Within r²SCAN+rVV10, As1 Nb3 S3 (11-20) [P63/m] is found to have a work function of 4.90 eV.
Ge1 Ir1 Y2 [P21/m] was studied in r²SCAN, where its total magnetic moment per atom equals 0.00 Bohr magnetons per atom.
Within HSE, half-Heusler ZrIrSb is found to have a theoretical bandgap of 2.09 eV. When it is measured, the optical gap is 1.9 eV (diffuse reflectance).
Within GGA-PBEsol, In1 Zr1 (010) [Cmcm] is found to have a surface energy of 1.27 J m-2.
Within r²SCAN, Os3Ir [P63/mmc] is found to have a K0 of 414 GPa.
Pb4Mg2Nb3SbO20 [Cm] was studied in r²SCAN, where its ρ equals 7.09 g/cm3, its ΔE vs. competing phases equals 42 meV atom⁻¹ and its cohesion energy equals 5.07 eV atom⁻¹.
Ag3BS3 [R3c] was studied in r²SCAN, where its ρ equals 5.16 g/cm3, its ΔE vs. competing phases equals 33 meV atom⁻¹ and its cohesion energy equals 3.62 eV atom⁻¹.
Within derived from HSE06, and from the study of a defect (r²SCAN, against HSE06's band edges), the H_i defect in Ga1 Li1 O13 Sn2 Ta2 Zr1 [P21] is found to have a ΔEf(H⁺) for EF at the donor level of hydrogen of 1.82 eV.
CuInPb2 [Cmcm] was studied in r²SCAN, where its E_f equals 0.04 eV atom⁻¹.
Within r²SCAN, the neutral Vac_Se defect in La1 Pd3 Se4 [Pm-3n] (Se-rich) is found to have an energy of formation of 2.61 eV.
Al2 Cs1 N3 Sc8 Te2 [P4/mmm] was studied in r²SCAN, where its mean atomic volume equals 21.4 Å^3/atom.
ScTaC2 [I41/amd] was studied in r²SCAN, where its total magnetic moment per atom equals 0.00 Bohr magnetons per atom.
Be1 S2 Zn1 [P41212] was studied in HSE, where its mean atomic volume equals 17.7 Å^3/atom.
As2 O6 Pb1 [P-31m] was studied in r²SCAN, where its ρ equals 6.55 g/cm3, its ΔE vs. competing phases equals -74 meV atom⁻¹ and its cohesion energy equals 4.21 eV atom⁻¹. As measured, it has a density of 6.42 g/cm³ (288 K, specific gravity 15/15 C, crystalline salt).
Cd2 Cl1 F4 H4 N1 [Pnma] was studied in r²SCAN, where its E_f equals -1.57 eV atom⁻¹.
Ni1 Tb1 Zn1 [Pnma] was studied in r²SCAN, where its E_f equals -0.46 eV atom⁻¹.
Within HSE, Gd1 N4 Na1 Si2 [Pca21] is found to have a theoretical min. direct gap of 4.36 eV, a ρ of 5.14 g/cm3 and a ΔE vs. competing phases of 42 meV atom⁻¹.
Ca3 Ge5 La2 [Cmcm] was studied in r²SCAN, where its K0 equals 57 GPa.
Ag1 O6 V1 W1 [P-1] was studied in r²SCAN, where its mean atomic volume equals 12.9 Å^3/atom.
Al2 Si4 Ti3 [Amm2] was studied in r²SCAN, where its total magnetic moment per atom equals 0.00 Bohr magnetons per atom.
Within r²SCAN, ordered Mg0.5Zn0.5S (113) [P-4m2] is found to have a surface energy of 0.78 J m-2.
Interstitial O in Cs11Sb3O13 [P-1] was studied in r²SCAN, where its binding energy of an extra oxygen atom to the host lattice equals 1.17 eV, its V(host + one O atom) − V(host) equals 13.4 Å^3 and its O-induced change in net cell magnetic moment (one atom added) equals 0.00 μ_B.
Cu2 Se4 W1 [I-42m] was studied in HSE, where its theoretical bandgap equals 1.96 eV.
Within r²SCAN+rVV10, Sb4 Se6 Te3 (02-23) [P-3m1] is found to have a surface energy of 0.31 J m-2.